We ran PET-OMat-S (machine-learned potential) on RuTiCN in No. 156 (remark: without LO-TO splitting) and found that its highest zone-center phonon is 685 cm-1.
When cubic gallium antimonide (at 1 GPa) is calculated with PET-OMAD-S (machine-learned potential) (remark: without LO-TO splitting), the highest zone-center phonon is 220 cm-1. In experiments on GaSb (zinc blende, F-43m) at ambient pressure, the highest zone-centre phonon is 225.6 cm⁻¹ (Raman scattering).